Calculated properties

[HSE06] tetragonal CaAuZn₃ (100) surface in I4mm, tetragonal, 6.1-Å-thick slab (remark: doubtful): density of states within about 0.2 eV of the Fermi energy = 0.354 states/eV per atom
[PBEsol] rhombohedral Nb₃WMo₂Co₇ in R3m, rhombohedral (remark: doubtful: the average over energy may be far from the value at the Fermi level itself, and can even change the other way): density of states within about 0.4 eV of the Fermi energy = 1.240 states/eV per atom
[HSE06] orthorhombic FeCo₃Ge (110) surface in Cmcm, orthorhombic, 7.6-Å-thick slab: magnetization M = 1.70 Bohr magnetons per atom
[MACE-MPA-0 (machine-learned potential)] Ta3Mo in P4/nmm, (101) surface, 9.4 Å film: surface formation energy = 2.85 J m⁻²
[r²SCAN] monoclinic Fe₄B₃ (001) surface in C2/c, monoclinic, 7.4-Å-thick slab: density of states within about 0.2 eV of the Fermi energy = 0.509 states/eV per atom, spin polarization near the Fermi level = -16.02 %, maximum site-projected spin moment = 2.715 Bohr magnetons
[r²SCAN+SOC] triclinic Al₃NPAs in P1, triclinic, C-on-P substitution (site 2 of 2), on 1 of 8 sublattice sites (remark: doubtful: it includes the strain energy of another functional's geometry): substitution energy E_sub = 1.35 eV
[r²SCAN] La4SbTe7 in P-4m2, neutral La vacancy (next to 9 Te), 24-atom cell (remark: doubtful): density of states within about 0.4 eV of the Fermi energy = 0.359 states/eV per atom
[PBEsol] monoclinic Cu₂HgIn₂S₅ in Cm, monoclinic: shear modulus (VRH average) = 23.82 GPa, E_VRH = 64.36 GPa, Poisson's ratio from the Hill-averaged bulk and shear moduli = 0.351, polycrystalline P-wave velocity = 4.335 km/s, transverse wave speed cT in a polycrystalline solid = 2.079 km/s, θD from elastic constants = 249.8 K
[HSE06] orthorhombic Y₃AsSb₂ in Fmmm, orthorhombic: θD from elastic constants = 300.2 K
[PBEsol] monoclinic Cd₅HgS₃Se₃ in Cm, monoclinic: computed VBM–CBM gap = 0.33 eV
[r²SCAN] orthorhombic Sr₂Cu₃InSn₄ in C222, orthorhombic, Ca-on-Sr substitution, on 1 of 6 sublattice sites: density of states within about 0.4 eV of the Fermi energy = 0.284 states/eV per atom
[HSE06] HfZrCTe in P-3m1, Ti substituting for Hf, 1 in 8: density of states within about 0.4 eV of the Fermi energy = 0.222 states/eV per atom
[MACE-MPA-0 (machine-learned potential)] tetragonal HfZrAg in P4/nmm, tetragonal (remark: doubtful: it relaxed to a cell whose proportions differ from the given one's by over 8%; without LO-TO splitting): highest-frequency Γ mode without LO–TO splitting = 168 cm-1
[PBEsol] Mg₃Pt₇, (100)-oriented slab, ~14 Å thick ({110} of the parent cubic lattice), outermost Mg replaced by In: density of states within about 0.2 eV of the Fermi energy = 0.573 states/eV per atom
[LDA] cubic RuCu₃Al₈ in Pm3̄m, cubic: density of states within about 0.4 eV of the Fermi energy = 0.417 states/eV per atom
[r²SCAN+D3(BJ)] Cu11Al in P-62m: ΔEf = -0.06 eV/atom
[PBEsol] triclinic Cr₂TiNbN₄ in P1, triclinic: lattice parameter a = 2.980 angstrom, length of lattice vector b = 5.118 angstrom, unit-cell edge length c = 9.798 angstrom
[r²SCAN] CaTiN2 in Pmmn: average volume per atom = 13.4 Å³ per atom [lab value: volume = 13.41 Å³/atom (293 K, diffraction)]
[HSE06] ilmenite nickel titanium oxide, vanadium-on-Ti substitution, on 1 of 8 sublattice sites (remark: not the ground state; doubtful): computed largest gap near EF = 2.682 eV, computed energy separation between the highest filled and lowest empty states = 2.682 eV, total magnetization of the cell = 15 Bohr magnetons, maximum site-projected spin moment = 1.713 Bohr magnetons
[r²SCAN] ScCu₄P₂, (112̄0)-oriented slab, around 8 Å in thickness, indices relative to the ordered structure's axes, outermost Cu exchanged for Co (remark: doubtful): electron work function = 4.38 eV
[PBEsol] tetragonal NdRhSi₃ in I4mm, tetragonal, Ge-on-Si substitution (4-fold site), 16.7% Ge doping: lattice parameter a = 4.199 angstrom, unit-cell edge length c = 9.806 angstrom, ⟨dNN⟩ (dopant site, 4-fold coordination) = 2.503 angstrom, ΔV/V (per-atom volumes) = 1.876 %
[r²SCAN+D4] rhombohedral In₆PAs₅ in R3, rhombohedral, neutral As vacancy (site 3 of 3), 48-atom simulation cell, with respect to the elemental phases (remark: doubtful: it includes the strain energy of another functional's geometry): defect formation enthalpy ΔHf = 3.10 eV
[LC-ωPBE] cubic ordered NaCdAs₀.₇₅P₀.₂₅ in P4̄3m, cubic: computed VBM–CBM gap = 4.69 eV
[r²SCAN+rVV10] tetragonal HfRhPtZn in I4̄m2, tetragonal, Au-on-Pt substitution, on 1 of 8 sublattice sites: density of states within about 0.4 eV of the Fermi energy = 0.299 states/eV per atom